{"compound": "orthorhombic AuCuCd2Si2 (gold copper cadmium silicide)", "space_group": "F222", "method": "MACE-MPA-0 (machine-learned potential)", "mean atomic volume [Å3/atom]": 17.9}
{"compound": "orthorhombic LaYCuO4 (lanthanum yttrium copper oxide)", "space_group": "Aem2", "method": "PBE", "a [angstrom]": 5.609, "lattice constant b [angstrom]": 5.249, "length of lattice vector c [angstrom]": 12.65, "mass density [g/cm3]": 6.337, "average nearest-neighbour interatomic distance [angstrom]": 2.096, "min. La–1NN distance [angstrom]": 2.243}
{"compound": "orthorhombic Al3PAs2", "space_group": "Imm2", "method": "PBEsol", "remark": "doubtful: it includes the strain energy of another functional's geometry", "enthalpy of formation [eV atom⁻¹]": -0.48}
{"compound": "cubic Bi2RuAlO6 (bismuth ruthenium aluminum oxide)", "space_group": "Fm-3m", "method": "LDA", "near-Fermi-level density of states (DOS, window half-width ≈ 0.2 eV) [states/eV per atom]": 0.457}
{"compound": "orthorhombic MnNbGa2 intermetallic", "space_group": "Pmn2_1", "method": "PET-OMat-S (machine-learned potential)", "remark": "not the ground state", "incompressibility [GPa]": 129}
{"compound": "orthorhombic MgPb2S2Se", "space_group": "Immm", "system": "ε_biax = -3.6% in the (001) plane, all other strains zero", "method": "SCAN", "calculated bandgap [eV]": 0.35}
{"compound": "trigonal Fe2Pt intermetallic", "space_group": "P-3m1", "method": "LDA (VWN)", "near-Fermi-level density of states (DOS, window half-width ≈ 0.2 eV) [states/eV per atom]": 1.206, "Fermi velocity averaged over the Fermi surface [10⁵ m/s]": 2.641, "spin polarisation in the vicinity of the Fermi level [%]": -66.52, "largest single-site spin moment (m_max) [μB]": 2.670}
{"compound": "tetragonal CoCu2 intermetallic", "space_group": "I4/mmm", "system": "+2% equibiaxial strain in (110)", "method": "WC", "near-Fermi-level density of states (DOS, window half-width ≈ 0.2 eV) [states/eV per atom]": 0.790, "Fermi velocity averaged over the Fermi surface [10⁵ m/s]": 3.594, "spin polarisation in the vicinity of the Fermi level [%]": -59.73, "largest single-site spin moment (m_max) [μB]": 1.624}
{"compound": "rhombohedral Ge3Si2", "space_group": "R-3m", "system": "+1.2% equibiaxial strain in (0001)", "method": "PBEsol", "a [angstrom]": 3.984, "length of lattice vector c [angstrom]": 47.98, "mass density [g/cm3]": 4.140, "average nearest-neighbour interatomic distance [angstrom]": 2.412, "min. Si–1NN distance [angstrom]": 2.397, "maximum first-shell bond length around silicon [angstrom]": 2.427}
{"compound": "monoclinic SrPbZrHfO6", "space_group": "Pm", "method": "SevenNet-l3i5 (machine-learned potential)", "remark": "without LO-TO splitting", "highest phonon wavenumber at q = 0 (without LO–TO splitting) [1/cm]": 717}
{"compound": "tetragonal ZrO2 (zirconium oxide)", "space_group": "P4_2/nmc", "system": "-2.25% [110] uniaxial strain, lateral dimensions fixed", "method": "PBEsol", "lowest zone-centre optic mode frequency (negative when imaginary) [1/cm]": 138.6, "⟨ε_∞⟩": 5.599, "zero-frequency electronic refractive index (directional average)": 2.366, "experimental value": "ZrO2 (tetragonal, P42/nmc): refractive index 2.05 (film, visible region, approximate); unstrained ZrO2 (tetragonal, P42/nmc): electronic permittivity 4.9 (orientation average)"}
{"compound": "Sr2MgGe2O7", "space_group": "P-421m", "system": "+0.5% uniaxial strain along [001]", "method": "r2SCAN", "remark": "doubtful", "directionally averaged hole effective mass (harmonic mean) [m_0]": 6.317}
{"compound": "monoclinic Ir2PtNiSi4 (iridium platinum nickel silicide)", "space_group": "Pm", "method": "SevenNet-0 (machine-learned potential)", "remark": "without LO-TO splitting", "highest phonon wavenumber at q = 0 (without LO–TO splitting) [1/cm]": 343}
{"compound": "tetragonal Al2NP", "space_group": "P-4m2", "method": "PBEsol", "incompressibility [GPa]": 125}
{"compound": "tetragonal Mn2PdZn intermetallic", "space_group": "P4/mmm", "system": "+1.2% equibiaxial strain in (001)", "method": "PBE", "remark": "not the ground state", "calculated bandgap [eV]": 0.00}
{"compound": "WRuP2I2", "space_group": "P-6m2", "method": "PBE", "near-Fermi-level density of states (DOS, window half-width ≈ 0.2 eV) [states/eV per atom]": 0.824}
{"compound": "Pb2FeNbO6", "space_group": "P4/mmm", "method": "r2SCAN", "remark": "not the ground state; doubtful: it includes the strain energy of another functional's geometry", "enthalpy of formation [eV atom⁻¹]": -1.93}
{"compound": "Sr2ScTaO6", "space_group": "Amm2", "system": "+5.4% shear strain between [001] and [100]", "method": "PBEsol", "energy relative to the unstrained structure [meV/atom]": 8.307, "shear stress [GPa]": 3.771}
{"compound": "cubic BaTiO3", "space_group": "Pm-3m", "system": "-3% equibiaxial strain in (110)", "method": "rigid-ion Morse (force field)", "mean atomic volume [Å3/atom]": 12.3, "experimental value": "unstrained BaTiO3 (Pm-3m): volume 13.61 Å³/atom (diffraction)"}
{"compound": "1T-PtSe2", "system": "-1.2% equibiaxial strain in (0001)", "method": "PBE+D3(BJ)", "mean atomic volume [Å3/atom]": 19.6, "experimental value": "unstrained PtSe2 (P-3m1): volume 20.18 Å³/atom (diffraction)"}
{"compound": "tetragonal LuTaO4 (lutetium tantalum oxide)", "space_group": "P-4m2", "method": "PBE", "remark": "doubtful", "electron effective mass [m_0]": 0.68}
{"compound": "B2 VRu", "method": "PBE", "near-Fermi-level density of states (DOS, window half-width ≈ 0.2 eV) [states/eV per atom]": 1.632, "Fermi velocity averaged over the Fermi surface [10⁵ m/s]": 2.982}
{"compound": "hexagonal CaAu5 intermetallic", "space_group": "P6/mmm", "method": "MACE-MPA-0 (machine-learned potential)", "enthalpy of formation [eV atom⁻¹]": -0.40}
{"compound": "orthorhombic Zn4Te2SSe", "space_group": "Amm2", "system": "P = 6 GPa", "method": "PBE+D3", "mean atomic volume [Å3/atom]": 22.8}
{"compound": "BiSbTe3", "system": "2D sheet, biaxially strained in plane by +1.6%", "method": "PBEsol", "lowest zone-centre optic mode frequency (negative when imaginary) [1/cm]": 42.49}
{"compound": "tetragonal CaSrSn2O6 (calcium strontium tin oxide)", "space_group": "P4/mmm", "method": "SevenNet-0 (machine-learned potential)", "incompressibility [GPa]": 143}
{"compound": "monoclinic Ru2SnSi (ruthenium tin silicide)", "space_group": "P2_1", "method": "PBE", "remark": "doubtful: it includes the strain energy of another functional's geometry", "enthalpy of formation [eV atom⁻¹]": -0.10}
{"compound": "rhombohedral CoBi2GeO6", "space_group": "R3", "system": "ε_biax = -2.25% in the (0001) plane, all other strains zero", "method": "PBE", "magnetic moment [μB per atom]": 0.30}
{"compound": "trigonal Ge3Si", "space_group": "P3m1", "system": "-1.2% equibiaxial strain in (0001)", "method": "PBEsol", "ε_zz (z normal to the (0001) plane) [%]": 0.428}
{"compound": "tetragonal BaLi2SnSe4 (barium lithium tin selenide)", "space_group": "I-42m", "method": "PET-OMat-S (machine-learned potential)", "remark": "without LO-TO splitting", "highest phonon wavenumber at q = 0 (without LO–TO splitting) [1/cm]": 286}
{"compound": "Sn2GeSiO8", "space_group": "Pm", "system": "+1.5% biaxial strain in the (001) plane", "method": "PBEsol", "electron effective mass [m_0]": 0.22}
{"compound": "SnBi2Te4 (tin bismuth telluride)", "system": "2D sheet", "method": "PBEsol", "enthalpy of formation [eV atom⁻¹]": -0.21}